Computed values

Si₂GeN₄ in P2₁/m by mBJ => theoretical electronic band gap 4.9 eV
ordered Hf₀.₅Zr₀.₅C (110) surface in P4/mmm, film 4.6 angstroms in thickness by PBEsol => theoretical electronic band gap 0.0 eV
iron oxychloride (FeOCl) in Pmmn, freestanding sheet, 2-layer by rev-vdW-DF2 => vacuum work function 6.6 eV
In₂Bi (112̄0) surface in P6₃/mmc, film 8.3 angstroms in thickness by PBE => vacuum work function 3.7 eV
ThNiIn (101̄0) surface in P6̄2m, film 6.3 angstroms in thickness by PBEsol => vacuum work function 3.1 eV
HgTl₂C₂ in P3̄m1 by MS2 => electronic DOS in a window of about ±0.4 eV centered on the Fermi energy 0.506 states/eV per atom
ordered Hf₀.₅Zr₀.₅W₀.₅Mo₁.₅ in R3m, point defect Re_Mo, substitution level 1/12 by r2SCAN => electronic DOS in a window of about ±0.4 eV centered on the Fermi energy 0.485 states/eV per atom
Zn2SSe in P3m1 by HSE06@PBE => theoretical largest energy gap near the Fermi level 2.349 eV, theoretical HOMO-LUMO gap 2.349 eV
CdSn₂O₃ (100) surface in C2/m, film 9.1 angstroms in thickness by PBE0@PBE => electron affinity χ 2.4 eV
WMoSe4 in Pmmn, sheet, 2 layers by optB88-vdW => ionization potential (IP) 5.2 eV
ordered ZnS₀.₆Te₀.₄ (100) surface in C2, film 4.5 angstroms in thickness by PBE => electron affinity χ 3.2 eV
Mg₂Be₄P₃N in Cm by PBEsol => mean interatomic distance between nitrogen and its 4 nearest neighbouring atoms 1.844 Å, mean interatomic distance between phosphorus and its 4 nearest neighbouring atoms 2.195 Å
Cs2ZrI6 in Fm-3m, (111) surface, 13.3 Å film by PBE (remark: doubtful: it includes the strain energy of another functional's geometry) => surface energy γ 0.0 J/m2
molybdenum monoarsenide (MoAs) in P6₃/mmc, point defect Asᵢ×, Mo-rich limit, 32-atom supercell by PBEsol (remark: doubtful) => defect formation energy 6.2 eV
PbBi₂Te₄ in R3m by HSE06 (remark: doubtful: the gap is so narrow that the bands may be crossed or inverted) => theoretical min. direct gap 0.098 eV
In₂AlP₂As in P3m1 by r2SCAN => unit cell dimension a 4.116 Å, cell parameter along the c axis 10.11 Å
germanium (Ge) in Ia3̄, point defect C_Ge, substitution level 1/32 by GFN1-xTB (tight binding) => electronic DOS in a window of about ±0.4 eV centered on the Fermi energy 0.219 states/eV per atom
C54-titanium disilicide (100) surface, film 4.8 angstroms in thickness by PBE => surface energy γ 1.9 J/m2
NaSnP (112̄0) surface in P6₃mc, film 5.9 angstroms in thickness by r2SCAN => theoretical electronic band gap 1.2 eV; vs experimental value: bulk NaSnP (P63mc): optical gap = 0.95 eV (from a Tauc plot for an indirect gap, at an unstated temperature, by diffuse reflectance)
ordered PtS₀.₅Se₀.₅Te in Pm, point defect Seᵢ×, cell size N_atoms = 24 by rev-vdW-DF2 => electronic DOS in a window of about ±0.4 eV centered on the Fermi energy 0.394 states/eV per atom
CuNbO₃ (112̄0) surface in R3̄c, film 5.1 angstroms in thickness by PBEsol => ⟨d_NN⟩ 1.863 Å, extent of the slab's atomic coordinates along the surface normal 4.632 Å, smallest interatomic separation 1.789 Å
chalcopyrite CuAlSe2 in I-42d, Si substituting for Al, 1 in 8 by PBEsol => theoretical largest energy gap near the Fermi level 0.627 eV, theoretical HOMO-LUMO gap 0.000 eV; vs experimental value: undoped CuAlSe2 (I-42d): band gap = 2.7 eV
SiO2 in Pna21, (010) surface, 10.6 Å film by HSE06@PBE => theoretical min. direct gap 5.698 eV; vs experimental value: bulk SiO2 (P42/mnm): optical gap = 8.75 eV (single crystal, 290 K, optical absorption threshold)
InGa3AlP2As3 in Cm by r²SCAN+D3(BJ) (remark: doubtful: it includes the strain energy of another functional's geometry) => formation enthalpy -0.5 eV atom⁻¹